Computed values

Sc2GeO5 in C2/c, (110)-oriented surface, top layer O, then 2 O, from the bulk band edges | HSE06 | ionization energy: 8.05 eV
Mn4B2S6O25 in P-3, (0001) surface, ending in Mn over 3 O, from the bulk band edges | r2SCAN+U | ionization energy: 6.09 eV
franklinite (ZnFe2O4), (110)-oriented surface, top layer half a plane of O, then half a plane of Fe, half a plane of O and ZnFeO2, from the bulk band edges | HSE06 | ionization energy: 7.26 eV
C12H12F4O8Zn in P-1, (01-1)-oriented surface, top layer half a plane of H, then H, from the bulk band edges | r2SCAN+rVV10 | ionization energy: 6.03 eV
MgGa2V3O8 in C2/m, (100) surface, ending in Ga over MgVO4, from the bulk band edges | HSE06 | ionization energy: 4.90 eV
CuAlTeO6 in P4_2nm, (101)-oriented surface, top layer O, then Cu, O, O and Te, from the bulk band edges | HSE06 | ionization energy: 8.35 eV
K2TiF5 in Pnma, (101) surface, ending in 2 K over KF2, from the bulk band edges | r2SCAN+U | ionization energy: 2.85 eV
C7H6NNaO3S2 in P2_12_12_1, (011)-oriented surface, top layer H, then O (out of NaCHO2N), CH, O, S (out of CS), half a plane of C2H4, C (out of CS), C2HO, NaCHON (out of NaCHO2N), C and C2H2S, from the bulk band edges | r2SCAN+rVV10 | ionization energy: 6.26 eV
VSbO4 in I4_1md, (101)-oriented surface, top layer half a plane of O, then SbO2, from the bulk band edges | HSE06 | ionization energy: 6.00 eV
SrBi2O6 in P6_3/mcm, (10-12)-oriented surface, top layer O, then O and Bi, from the bulk band edges | HSE06 | ionization energy: 8.28 eV
MgZn2N2 in P-3m1, (10-11)-oriented surface, top layer Zn, then N, from the bulk band edges | r2SCAN | ionization energy: 3.84 eV
KAuF6 in R-3m, (01-12)-oriented surface, top layer F, then 2 F, from the bulk band edges | r2SCAN | ionization energy: 9.43 eV
AgAlO2 in Pna21, (110) surface, ending in AlO over O, from the bulk band edges | HSE06 | ionization energy: 7.50 eV
brannerite-type ZnV2O6 in C2/m, (201) surface, ending in O over O, from the bulk band edges | r2SCAN | ionization energy: 8.70 eV
α-PbO2-type SnO2 in Pbcn, (010)-oriented surface, top layer 2 O, then Sn, from the bulk band edges | r2SCAN | ionization energy: 7.91 eV; vs measured: SnO2 (P42/mnm): ionisation energy = 7.9 eV
beta-Cu2P2O7, (110)-oriented surface, top layer O, then O and Cu, from the bulk band edges | HSE06 | ionization energy: 8.01 eV
oxide argyrodite Li6O(PO4)Br, (211)-oriented surface, top layer Li2O2, then O2P (out of O2PBr) and Li, from the bulk band edges | HSE06 | ionization energy: 7.20 eV
Co2Sn3Te3 in R-3, (01-12)-oriented surface, top layer 2 Sn, then 2 Te, from the bulk band edges | r2SCAN | ionization energy: 4.78 eV
K2Te3 in Pnma, (100)-oriented surface, top layer Te, then K2Te, from the bulk band edges | HSE06 | ionization energy: 5.19 eV
PtSe2 in R-3m, (0001)-oriented surface, top layer Se, then Pt, Se and Se, from the bulk band edges | r2SCAN+rVV10 | ionization energy: 5.07 eV
CuGa2AsTe2 in I-4m2, (100) surface, ending in CuGa2AsTe2 over CuGa2AsTe2, from the bulk band edges | r2SCAN+rVV10 | ionization energy: 4.59 eV
Ba2FeTaO6 in Fm-3m, (100)-oriented surface, top layer Ba2O2, then FeTaO4, from the bulk band edges | HSE06 | ionization energy: 4.19 eV
Ba5Sb2OSe in P4/mmm, (001)-oriented surface, top layer BaSe, then Ba, from the bulk band edges | HSE06 | ionization energy: 3.54 eV
C4H16I4N2O2Pb in P2_1/c, (010)-oriented surface, top layer H, then HI, from the bulk band edges | HSE06 | ionization energy: 5.86 eV
WMo3S8 in P-6m2, (0001)-oriented surface, top layer S, then Mo, S, S, Mo, S, S and W, from the bulk band edges | r2SCAN+rVV10 | ionization energy: 5.43 eV
Cu2MgSnTe4 in I-4, (110)-oriented surface, top layer Te, then CuMg, from the bulk band edges | HSE06 | ionization energy: 5.73 eV
K3DyAs2S8 in C2/c, (010)-oriented surface, top layer K (out of KS2), then half a plane of K, 2 S (out of KS2) and 2 As, from the bulk band edges | r2SCAN+rVV10 (remark: 4f levels left out) | ionization energy: 4.66 eV
rhombohedral B4C, (10-11)-oriented surface, top layer half a plane of B, then B and 2 B, from the bulk band edges | r2SCAN | ionization energy: 6.04 eV
two-layer pseudowollastonite (CaSiO3), (10-1)-oriented surface, top layer O, then Ca, from the bulk band edges | r2SCAN | ionization energy: 7.74 eV
C6H8Cl2CuN2 in C2/m, (20-1)-oriented surface, top layer Cl, then 2 H, from the bulk band edges | r2SCAN+rVV10 | ionization energy: 7.06 eV
La4N2Se2S in C2/m, (20-1)-oriented surface, top layer half a plane of S, then La, from the bulk band edges | HSE06 | ionization energy: 5.07 eV
tetragonal SrTiO3 in I4/mcm, (100)-oriented surface, top layer O, then SrTiO, from the bulk band edges | HSE06 | ionization energy: 7.11 eV; vs measured: SrTiO3 (cubic perovskite, Pm-3m): ionisation energy = 7.5 eV ((001) face, photoelectron spectroscopy)